Within r²SCAN, RbTlPbO2 [P21/c] is found to have an energy of formation of -1.14 eV per atom. Within GGA-PBE, ZrMnP [P-62m] is found to have a net moment of 0.11 μB per atom. Measurements on ZrMnP (Pnma) find a net moment of 0.633 μB/atom (at 50 K, by magnetometry, on a single crystal). Within r2SCAN+rVV10, K2SbBr6 [P21/c] is found to have a density of 3.88 g/cm³, an energy above competing phases of -8 meV/atom, a cohesive energy of 2.72 eV/atom and a states at Fermi level of 0.53 per eV per atom. Sr2PbTiO6 [P21/c] was studied in r²SCAN, where its density equals 6.59 g/cm³, its energy above competing phases equals 33 meV/atom and its cohesive energy equals 5.47 eV/atom. Na2TcF6 [P42/mnm] was studied in r²SCAN, where its largest atomic moment equals 1.74 μB, its magnetisation equals 0.28 T and its lead of parallel spins over the best other order equals 0.0 meV per magnetic atom. ScPtCd2 [Cmcm] was studied in r²SCAN, where its density equals 9.66 g/cm³, its energy above competing phases equals 52 meV/atom, its cohesive energy equals 3.57 eV/atom and its states at Fermi level equals 0.42 per eV per atom. Within r²SCAN, GdZnPO [R-3m] is found to have a shear modulus of 60 GPa and a Young's modulus of 152 GPa. Within r2SCAN+U, CoU6O14 [R3] is found to have a net moment of 0.33 μB per atom.